Computed values

Compound, Symmetry, Case, Theory, Remark, Result, observed
Ir₃V, Pm-3m, -, RPBE, -, cell length a 3.8513 Å, a = 3.812 Å (diffraction)
"Al–Gd co-doped polar o-phase ZrO₂ (Pca2_1) with Al on 6.25% and Gd on 6.25% of cation sites, compensated by vacancies on 3.12% of O sites", -, "fully relaxed, single Zr₂₈Al₂Gd₂O₆₂ SQS", hybrid DFT (HSE06), not checked against measurements; a more distorted form of the stress-free polar phase is lower, cell length a 5.292 Å; lattice constant b 5.071 Å; c 5.096 Å, -
polar orthorhombic (Pca21) ZrO2 with Gd on 12.5% of the cation sites and Nb on 12.5% of the cation sites, -, "stress-free, one quasi-random Zr24Gd4Nb4O64 cell", DFT (LDA), not checked against measurements, cell length a 5.229 Å; lattice constant b 5.041 Å; c 5.058 Å, -
L12 Ir₃Ti, -, -, DFT (PBEsol), -, cell length a 3.8331 Å, a = 3.845 Å (AuCu3 type)
Lu-doped rocksalt Ga₀.₇₅Sc₀.₂₅N with 16.7% of the cation sites substituted, -, "fully relaxed, single Ga₂₈Sc₁₂Lu₈N₄₈ SQS", DFT (PBEsol), not checked against measurements, cell length a 4.391 Å, -
TiO₂ in the rutile structure, -, "-0.5% biaxially strained (111) layer, C2/m symmetry, axes in the ideal rutile setting, a ≤ b", DFT (LDA), not checked against measurements, a-axis length 4.535 Å; lattice parameter b 4.535 Å; lattice constant c 2.921 Å; V/f.u. 30.04 Å³; largest cell-angle deviation Δθ_max from 90° 0.3 °, -
wurtzite AlN doped with 16.7% In on the cation sites, -, "(0001)-oriented film at +3% biaxial strain, single Al₄₀In₈N₄₈ special quasirandom structure", r2SCAN+rVV10, not checked against measurements, cell length a 3.267 Å; c 5.005 Å, -
TiO₂ in the rutile structure with Dy on 1 of the Ti sites and H on 1 of the interstitial sites in 8 formula units, -, "most stable of the configurations tested, unstressed P1 structure, axes as in ideal rutile with a ≤ b", DFT (PBEsol), not checked against measurements, a-axis length 4.647 Å; lattice parameter b 4.772 Å; lattice constant c 3.016 Å; V/f.u. 33.37 Å³; largest cell-angle deviation Δθ_max from 90° 3.5 °, -
"magnesium-doped Hf₀.₅Zr₀.₅O₂ in the polar Pca2_1 phase, Mg on 3.12% of cation sites with compensating V_O on 1.56% of O sites", -, "(001)-oriented film at -2% biaxial strain, single Zr₁₆Hf₁₅MgO₆₃ special quasirandom structure", DFT (PBEsol), not checked against measurements, cell length a 5.129 Å; lattice constant b 4.932 Å; c 5.137 Å, -
wurtzite GaN co-doped with Ca (4.17% of cation sites) and Ti (4.17% of cation sites), -, "fully relaxed, single Ga₄₄Ca₂Ti₂N₄₈ SQS", DFT (r2SCAN), not checked against measurements, cell length a 3.213 Å; c 5.206 Å, -
wurtzite Al₀.₆₇Sc₀.₃₃N doped with 8.33% La on the cation sites, -, "(0001)-oriented film at +3% biaxial strain, single Al₂₈Sc₁₆La₄N₄₈ special quasirandom structure", DFT (PBEsol), not checked against measurements, cell length a 3.433 Å; c 4.862 Å, -
wurtzite ZnO doped with 33.3% Be on the cation sites, -, "fully relaxed, single Zn₃₂Be₁₆O₄₈ SQS", hybrid DFT (HSE06), not checked against measurements, cell length a 3.064 Å; c 4.948 Å, -
Sc-doped rocksalt GaN with 45.8% of the cation sites substituted, -, "fully relaxed, single Ga₂₆Sc₂₂N₄₈ SQS", DFT (PBEsol), -, cell length a 4.347 Å, -
"layered hexagonal AlN co-doped with 8.33 cat% Zn and 8.33 cat% Si, held flat", -, "lattice-matched in plane to wurtzite (0001), biaxially strained by +1%, one SQS supercell (Al₄₀Zn₄Si₄N₄₈)", DFT (r2SCAN), not checked against measurements, cell length a 3.136 Å; c 4.418 Å, -
BiAlO₃ crystallized in a perovskite lattice, -, "R3c phase, no external stress, a ≤ b ≤ c in pseudocubic notation", r2SCAN+rVV10, -, a-axis length 3.800 Å; lattice parameter b 3.800 Å; lattice constant c 3.800 Å; V/f.u. 54.87 Å³, -
wurtzite AlN with Li on 8.33% of the cation sites and Ti on 16.7% of the cation sites, -, "stress-free, one quasi-random Al36Ti8Li4N48 cell", r2SCAN+rVV10, not checked against measurements, cell length a 3.157 Å; c 4.959 Å, -
rutile TiO2 with 1 Y for Ti and 1 Sb for Ti in 8 formula units, -, "lowest arrangement found, stress-free, space group C2/m, the ideal rutile cell's axes a ≤ b", DFT (PBEsol), not checked against measurements, a-axis length 4.691 Å; lattice parameter b 4.691 Å; lattice constant c 3.056 Å; V/f.u. 33.60 Å³; largest cell-angle deviation Δθ_max from 90° 1.9 °, -
"strontium-doped HfO₂ in the polar Pca2_1 phase, Sr on 6.25% of cation sites with compensating V_O on 3.12% of O sites", -, "(111)-oriented film at -2% biaxial strain, single Hf₃₀Sr₂O₆₂ special quasirandom structure", r2SCAN+rVV10, not checked against measurements, cell length a 5.220 Å; lattice constant b 4.992 Å; c 5.071 Å, -
B2 OsTi, -, -, DFT (PBEsol), -, cell length a 3.062 Å, a = 3.077 Å (B2)
naldrettite (Pd₂Sb), -, cell edges ordered a < c < b, DFT (r2SCAN), -, cell length a 3.453 Å; lattice parameter b 17.555 Å; lattice constant c 6.964 Å, "a = 3.366, b = 17.523, c = 6.929 Å (powder X-ray diffraction, on the paper's own axes)"
polar o-HfO₂ co-doped on the cation sublattice with Sc (9.38%) and P (9.38%), -, "fully relaxed, single Hf₂₆Sc₃P₃O₆₄ SQS", DFT (PBEsol), not checked against measurements, cell length a 5.260 Å; lattice constant b 5.004 Å; c 5.054 Å, -
wurtzite AlN doped with 4.17% Lu on the cation sites, -, "fully relaxed, single Al₄₆Lu₂N₄₈ SQS", hybrid DFT (HSE06), not checked against measurements, cell length a 3.131 Å; c 4.992 Å, -
SrTiO₃ crystallized in a perovskite lattice, -, "(111)-oriented P1 film, misfit strain um = +1%, pseudocubic lattice vectors ordered a ≤ b ≤ c", DFT (PBEsol), not checked against measurements, a-axis length 3.908 Å; lattice parameter b 3.912 Å; lattice constant c 3.912 Å; V/f.u. 59.79 Å³; average bond angle at the anions bridging octahedra 170.7 °; largest cell-angle deviation Δθ_max from 90° 0.6 °, -
layered hexagonal (held flat) GaN with Gd on 25% of the cation sites, -, "stress-free, one quasi-random Ga36Gd12N48 cell", DFT (LDA), not checked against measurements, cell length a 3.461 Å; c 4.761 Å, -
BaPdSi₃, I4mm, -, DFT (r2SCAN), -, cell length a 4.410 Å; lattice constant c 10.257 Å, a = 4.396 Å (X-ray powder diffraction)
wurtzite Al₀.₇₅Sc₀.₂₅N doped with 8.33% La on the cation sites, -, "(0001)-oriented film at +2% biaxial strain, single Al₃₂Sc₁₂La₄N₄₈ special quasirandom structure", r2SCAN+rVV10, not checked against measurements, cell length a 3.358 Å; c 4.985 Å, -
LuCuSb2, P4/nmm, -, DFT (r2SCAN), -, cell length a 4.239 Å; lattice constant c 9.778 Å, -
ZrO₂ (Pca2₁) doped with Ce at 6.25% of the cation sublattice, -, "(001)-oriented film at +2% biaxial strain, single Zr₃₀Ce₂O₆₄ special quasirandom structure", r2SCAN+rVV10, not checked against measurements, cell length a 5.394 Å; lattice constant b 5.189 Å; c 5.050 Å, -
α-yttrium dicarbide, -, -, DFT (r2SCAN), -, cell length a 3.676 Å; lattice constant c 6.184 Å, "a = 3.664, c = 6.169 Å (diffraction)"
perovskite SrTiO₃ with 4 Sr replaced by Ca in a supercell of 8 formula units, -, "one quasi-random cell, (001) film clamped to the lattice of SrVO3, space group Pm, pseudocubic axes a ≤ b", DFT (PBEsol), not checked against measurements; for one orientation of the dopants, a-axis length 3.811 Å; lattice parameter b 3.811 Å; lattice constant c 3.908 Å; V/f.u. 56.74 Å³, -
wurtzite GaN co-doped with Mg (25% of cation sites) and Sn (25% of cation sites), -, "fully relaxed, single Ga₂₄Mg₁₂Sn₁₂N₄₈ SQS", DFT (LDA), not checked against measurements, cell length a 3.277 Å; c 5.283 Å, -
vacancy-compensated ZB Ga₀.₇₅Sc₀.₂₅N (2.08% of cation sites and 2.08% of N sites vacant), -, "fully relaxed, single Ga₃₅Sc₁₂N₄₇ SQS", DFT (r2SCAN), -, cell length a 4.609 Å, -